Simulation summary

Formula  Space group  System  experiment  Functional  Calculated VBM–CBM gap [eV]
tetragonal PbTiO3  -  +0.8% axial strain in the [110] direction  -  HSEsol  2.82
Zr4AlN3  P6_3/mmc  with the lattice vectors of Ti4AlN3  -  hybrid DFT (HSE06)  0.00
Sr2HfSnO6  P4/mmm  -  -  DFT (PBE)  2.60
InGaAl2O6  R3  -  -  DFT (PBEsol)  3.10
delafossite CuScO2  R-3m  -  optical gap 3.88 eV (3-layer polytype, powder, UV-vis absorption spectra)  DFT (PBEsol)  2.21
Mo4S4Se3Te  Pm  -  -  HSE06@PBE  1.25
ordered SnS1.5Se0.5  Cm  -  -  r2SCAN+rVV10  1.23
VTaO4  I-4m2  (110) plane strained biaxially by -2%  -  DFT (PBE)  0.00
fluorite-type BaBr2  Fm-3m  -  -  HSE06@PBE  5.58
LaYTa2O8  C2  -  -  DFT (r2SCAN)  4.50
Mn2Rh3Ni3  P-4m2  -  -  DFT (PBEsol)  0.00
SiGeO4  Cmmm  +3% uniaxial strain along [001], other dimensions held  -  DFT (PBE)  2.16